First-principles data

Within r²SCAN, the point defect V<sub>La</sub>[0] (site 4 of 4) in tetragonal Sn<sub>2</sub>ScLa<sub>9</sub> (space group P4/mmm) (24-atom supercell) is found to have a mean outward shift of the defect site's first shell of neighbours of -0.034 Å and a largest shift of a host atom of 0.872 Å. orthorhombic AlSc<sub>5</sub>N<sub>6</sub> (space group Cmmm) was studied in PBEsol, where its volume equals 11 Å³ per atom. Within PBEsol, Sc substituting for Y in YNiAl5 (space group P4/mmm) (1 in 4) is found to have a density of states within about 0.4 eV of the Fermi level of 0.332 states/eV per atom. The point defect Nb<sub>La</sub> in tetragonal BiLa<sub>2</sub>O<sub>2</sub> (space group I4/mmm) (doped with 10% niobium) was studied in MGGAC, where its density of states within about 0.4 eV of the Fermi level equals 0.284 states/eV per atom. The point defect Cu<sub>Pd</sub>[0] in orthorhombic Al<sub>2</sub>CuPd<sub>2</sub>Y<sub>3</sub>Mg (space group Amm2) (36-atom supercell) was studied in PBEsol, where its density of states within about 0.4 eV of the Fermi level equals 0.636 states/eV per atom. Within r²SCAN, tetragonal ZnTiZr<sub>4</sub> (space group P4/mmm) is found to have a lattice constant a of 3.143 Å, a lattice constant c of 12.59 Å, a density of 6.383 g/cm³, a mean distance to the nearest neighbour of 2.983 Å and a shortest distance between two atoms of 2.928 Å. Within PBEsol, monoclinic Ga<sub>3</sub>Ta<sub>4</sub>Hf<sub>4</sub>Si (space group P2) is found to have a density of states within about 0.4 eV of the Fermi level of 0.456 states/eV per atom, a shear modulus (Hill average) of 109.6 GPa, a Young's modulus (Hill average) of 270.6 GPa, a highest zone-centre vibration of the computed cell of 361.0 cm⁻¹, an energy of mixing from HfTaGa and HfTaSi in the Ima2 structure of -5.739 meV/atom and a Poisson's ratio (Hill average) of 0.234. Within HSE06+D3(BJ), the point defect In<sub>Si</sub> in trigonal SiP (silicon monophosphide) (space group P-3m1) (site fraction 1/18) is found to have a computed widest gap near the Fermi level of 0.375 eV and a computed gap between filled and empty levels of 0.000 eV. Measurements on undoped SiP (Cmc21) find a band gap of 1.71 eV.